We ran LDA+U on a neutral F-site vacancy (site 2 of 6) in a sheet of MnAs2F12 (45-atom cell) and found that its calculated widest gap near the Fermi level is 1.680 eV and its calculated gap between filled and empty levels is 0.397 eV.

We ran DFT-HSE06 on the (001) facet of NiHfAs2 (Pnma) (13.0 Å film) (remark: doubtful: it includes the strain energy of another functional's geometry) and found that its surface energy is 1.3 J/m2.

We ran DFT-PBEsol on the (001) facet of tetragonal cesium perrhenate (I41/amd) (14.7 Å film) and found that its surface energy is 0.1 J/m2.

When the (010) surface of In2MnTeO8 (Cmmm) (10.4 Å film) is calculated with r2SCAN+rVV10, the largest spin moment on one atom is 2.704 μB.

When the (11-20) surface of BaPtZnIn (R3m) (6.7 Å film) is calculated with r2SCAN+SOC, the calculated band gap is 0.0 eV.

When the (110) facet of MoNiCu2 (P4mm) (5.5 Å film) is calculated with MS-PBEl, the work function is 4.3 eV.

We ran PBEsol+DMFT on Rh incorporated on the S sublattice (site 2 of 3) in titanium trisulfide (P21/m) (1 in 24) and found that its largest lasting moment of a d shell in the paramagnet is 0.590 μB and its largest instantaneous moment of a d shell is 1.447 μB.

We ran DFT-HSE06 on Na incorporated on the Ca sublattice in CaScSe2 (P4/mmm) (1 in 8) and found that its density of states within about 0.4 eV of the Fermi level is 0.321 states/eV per atom.

When BaMgAu2Zn (I-4m2) is calculated with HISS, the density of states within about 0.2 eV of the Fermi level is 0.350 states/eV per atom.

We ran DFT-HSE06 on a neutral In-site vacancy in Mg4In2N (I41/amd) (28-atom cell, from the pure elements) (remark: doubtful: it includes the strain energy of another functional's geometry) and found that its formation energy is 1.4 eV.

We ran DFT-r2SCAN on AgTaN2 (I-42d) and found that its hole mass (harmonic mean over directions) is 0.882 m_e.

When the (001) facet of Au8Sn (I4/mmm) (4.1 Å film) is calculated with HSE12, the calculated band gap is 0.0 eV.

When neutral antisite W on the Ta sublattice (site 2 of 3) in Ta3W2Mo3P8 (Pm) (32-atom cell, from the pure elements) is calculated with WC (remark: doubtful: it includes the strain energy of another functional's geometry), the formation energy is 1.1 eV.

When In3Al2P4As (C2) is calculated with DFT-r2SCAN, the lattice constant a is 12.87 Å, the lattice constant b is 5.768 Å, the lattice constant c is 9.086 Å, the density is 4.148 g/cm³, the mean distance to the nearest neighbour is 2.432 Å and the β of the conventional cell is 134.9 °.

We ran DFT-HSE06 on a neutral Ga vacancy (site 3 of 6) in InGa6AsSb6 (P1) (42-atom cell) (remark: doubtful) and found that its net spin moment of the cell is 0.999 μB and its largest spin moment on one atom is 0.164 μB.

When the (11-20) facet of ordered Ba0.8Ca0.2Te (R-3m) (9.6 Å film) is calculated with DFT-r2SCAN, the ionization energy is 4.3 eV.

When the (010) facet of Mg6SSe5 (C2/m) (5.7 Å film) is calculated with optB86b-vdW, the electron affinity is 4.5 eV.

We ran r2SCAN+D3(BJ) on a neutral P-site vacancy (4-fold site) in RbZn4P3 (R-3m) (32-atom cell) (remark: doubtful: the moment doesn't fit the electron count, so bands are partly filled on this k-mesh) and found that its calculated gap between filled and empty levels is 0.000 eV.

When W2S5O (I4/mmm) is calculated with SOGGA (remark: doubtful: the cell and its end members may not have kept one structure), the energy of mixing from WO3 and WS3 in the Pm-3m structure is 41.87 meV/atom.

We ran DFT-HSE06 on La2Ni3AlGe4 (P-4m2) and found that its bulk modulus is 113 GPa.

When Bi substituting for Sn in YIn2SnSe4 (P2/m) (1 in 4) is calculated with DFT-r2SCAN, the density of states within about 0.4 eV of the Fermi level is 0.220 states/eV per atom.

We ran OFR2 on Pt incorporated on the Ni sublattice in Ni2Si3 (P63/mmc) (1 in 12) (remark: doubtful: it includes the strain energy of another functional's geometry) and found that its substitution energy is -0.2 eV.

We ran DFT-PBEsol on a sheet of In2Sb4Se4Te5 and found that its ionization energy is 5.1 eV.

We ran WC on a neutral H-site vacancy (6-fold site) in a sheet of LaH2Cl (72-atom cell) (remark: doubtful) and found that its ionization energy is 4.7 eV.

When Be4Sn4P4Bi3Sb (P1) is calculated with DFT-PBEsol, the density of states within about 0.4 eV of the Fermi level is 0.079 states/eV per atom and the energy of mixing from BeSnPBi and BeSnPSb in the Cc structure is 1.088 meV/atom.

When a neutral S-site vacancy (next to 3 Be and 1 Zn) in Be2Zn3S3Se2 (R3m) (40-atom cell, from the pure elements) is calculated with PET-OMat-S (machine-learned potential), the formation energy is 4.2 eV.

We ran TM on tungsten dinitride (Fm-3m) and found that its volume is 10 Å³/atom. Experimentally, WN2 (R-3m) has a volume of 13.18 Å³/atom (diffraction).

When Y3Pt4Ge4 (C2/m) is calculated with r2SCAN+D3(BJ)-ATM, the density of states within about 0.4 eV of the Fermi level is 0.364 states/eV per atom.

We ran DFT-PBEsol on In3Ga2P2As3 (Cm) and found that its formation energy is -0.2 eV/atom.

We ran v2-sregTM on the (10-10) facet of YbCuBi (P63mc) (7.9 Å film) and found that its work function is 4.1 eV.

When D03 Fe3Ge is calculated with DFT (LDA), the density of states within about 0.4 eV of the Fermi level is 0.971 states/eV per atom, the spin polarisation near the Fermi level is -7.05 % and the largest spin moment on one atom is 2.490 μB. In experiments on Fe3Ge (Pm-3m), the ordered moment is 2.2 μB (for Fe, magnetization and Mossbauer spectroscopy).

We ran DFT-PBEsol on Bi incorporated on the Se sublattice in a sheet of NbWS3Se (1 in 6) and found that its density of states within about 0.4 eV of the Fermi level is 0.455 states/eV per atom.